First-principles data

* Cs2H2Te (space group #15), ε_biax = +1% in the (010) plane: hybrid DFT (HSE06) calculated smallest direct gap 3.669 eV, energy relative to the unstrained cell 0.486 meV/atom, mean in-plane stress, positive in tension 0.035 GPa
* YTaN2O (space group #99), pressurized to 10 GPa: WC calculated smallest direct gap 1.169 eV; vs expt.: YTaN2O (alloy, Pnma) at ambient pressure: band gap 2.1 eV (diffuse reflectance)
* La2BiAsO4Te2 (space group #38): DFT-PBEsol calculated smallest direct gap 0.654 eV
* Ag2SnSe2Te (space group Cmc21), at 0.5 GPa: hybrid DFT (HSE06) calculated smallest direct gap 0.857 eV
* Mg2Cu3SbO6 (space group R-3c): hybrid DFT (HSE06) calculated smallest direct gap 2.501 eV
* C7H9NO2S (space group #1), pressurized to 1 GPa: HSE06+D3 calculated smallest direct gap 5.104 eV
* Rb2ZnPo2 (space group #72): N12 calculated smallest direct gap 1.160 eV
* AgRbK2Cl4 (space group #10): hybrid DFT (HSE06) calculated smallest direct gap 4.638 eV, median energy of the optical transitions 11.40 eV
* α-WCl6, pressurized to 4.5 GPa: DD-RSH-CAM calculated smallest direct gap 2.673 eV
* Sn3Si2GeN8 (space group Cm), at 5 GPa: evGW0@PBEsol calculated smallest direct gap 2.289 eV
* CuPN2 (space group I-42d), -0.8% biaxial strain in the (100) plane: GW (G0W0@HSE06) calculated smallest direct gap 3.718 eV
* ilmenite-type LiNbO3, uniaxial ε_[1-100] = +2.25%, ε⊥ = 0: hybrid DFT (HSE06) calculated smallest direct gap 5.525 eV, energy relative to the unstrained cell 3.527 meV/atom, uniaxial stress, positive in tension 4.931 GPa; vs expt.: unstrained LiNbO3 (R3c): smallest direct gap 4.3 eV (single crystal, 298 K, direct transition)
* As4TeO7 (space group #2): B1WC calculated smallest direct gap 2.603 eV
* KHgTlCl6 (space group #149): DFT (r2SCAN) calculated smallest direct gap 2.501 eV
* C28H26N4S4 (space group #2): MVS calculated smallest direct gap 0.935 eV
* BaAg2SnSe4 (space group I-42m): hybrid DFT (HSE06) calculated smallest direct gap 1.641 eV